Task: estimate the PBEsol result for Cu2FePd8 [C2/m, #12].
Answer: volume per atom 14 Å3/atom

Task: estimate the HSE06 result for Mg2AgAlS4 [I-42m].
Answer: volume per atom 22 Å3/atom

Q: What does SevenNet-l3i5 (machine-learned potential) give for In3Mg2Pd2 [C2/m, #12]?
A: The volume per atom is 21 Å3/atom.

Q: What does r2SCAN+SOC give for HfSnTi [P-62m, #189]?
A: The volume per atom is 20 Å3/atom.

Q: What does r2SCAN give for Mg2Pb3S4Se [R-3m]?
A: The volume per atom is 23 Å3/atom.

Task: estimate the PBEsol result for AlGa3Mn2Ni10 [Amm2, #38].
Answer: volume per atom 11 Å3/atom

Task: estimate the PET-OMat-S (machine-learned potential) result for AgAuZr2 [P4/mmm, #123].
Answer: volume per atom 20 Å3/atom

Q: What does LDA give for CaPS3 [C2/m, #12]?
A: The volume per atom is 23 Å3/atom.

Q: What does PBEsol give for Co2Mn3 [C2/c, #15]?
A: The volume per atom is 10 Å3/atom.

Q: What does PBEsol give for Sc3Sn [Pm-3m]?
A: The volume per atom is 22 Å3/atom.

Task: estimate the MACE-MPA-0 (machine-learned potential) result for AlCo2IrY2 [C2/m, #12].
Answer: volume per atom 17 Å3/atom

Q: What does PBEsol give for CaO2 [Immm]?
A: The volume per atom is 12 Å3/atom.

Task: estimate the PBEsol result for Li2Cu6ZrTiTe8 [F-43m].
Answer: volume per atom 25 Å3/atom

Task: estimate the HSE06 result for La4Po3Te [Pm-3m].
Answer: volume per atom 35 Å3/atom

Task: estimate the r2SCAN result for TiNbMo6 [P4/mmm].
Answer: volume per atom 16 Å3/atom

Task: estimate the PET-OMAD-S (machine-learned potential) result for PdPtGe [P4/nmm].
Answer: volume per atom 16 Å3/atom

Task: estimate the r2SCAN+D3(BJ) result for AgLa2Mg4Pt [Amm2, #38].
Answer: volume per atom 24 Å3/atom

Experimentally, BiO2 (C2/c) has a volume of 13.98 Å³/atom (diffraction).
Task: estimate the PBEsol result for bismuth tetroxide [C2/c, #15].
Answer: volume per atom 14 Å3/atom

Task: estimate the MACE-MPA-0 (machine-learned potential) result for Bi4O10SiSn [Cm, #8].
Answer: volume per atom 16 Å3/atom

Q: What does HSE06 give for AgIrPt6 [P4/mmm, #123]?
A: The volume per atom is 15 Å3/atom.

Task: estimate the PBEsol result for AlCu2Ta [P4/mmm, #123].
Answer: volume per atom 14 Å3/atom

Q: What does MACE-MPA-0 (machine-learned potential) give for Ba3SrO3 [R3m]?
A: The volume per atom is 31 Å3/atom.

Task: estimate the HSE06+D3(BJ) result for tungsten telluride [Pnma, #62] (remark: doubtful: the cell's symmetry or starting geometry may have kept it from a lower structure).
Answer: volume per atom 24 Å3/atom

In the lab, Ag3AsO4 (P-43n) shows a volume of 14.31 Å³/atom (diffraction).
Q: What does HSE06 give for silver(I) arsenate [R3c, #161] (remark: doubtful)?
A: The volume per atom is 15 Å3/atom.

Q: What does PET-MAD-S 1.6+D3(BJ) (machine-learned potential) give for CdHgAsBr [Pmma]?
A: The volume per atom is 30 Å3/atom.

Q: What does PET-OMAD-S (machine-learned potential) give for Sc2Se2Te [Immm, #71]?
A: The volume per atom is 26 Å3/atom.

Task: estimate the PBEsol result for B12C2LiNa [Pm, #6].
Answer: volume per atom 8 Å3/atom

In experiments on IrW (Pmma), the volume is 14.78 Å³/atom (diffraction).
Task: estimate the PET-OMAD-S (machine-learned potential) result for B19 IrW.
Answer: volume per atom 15 Å3/atom

Task: estimate the PBEsol result for In3GaV4O16 [C2].
Answer: volume per atom 11 Å3/atom

Q: What does rev-vdW-DF2 give for Al3Ga2InSSe5 [Cm, #8]?
A: The volume per atom is 25 Å3/atom.

Task: estimate the r2SCAN+rVV10+SOC result for P2RuSc6 [P-62m, #189].
Answer: volume per atom 19 Å3/atom

Q: What does PBEsol give for AlIn4P3Sb2 [Imm2, #44]?
A: The volume per atom is 27 Å3/atom.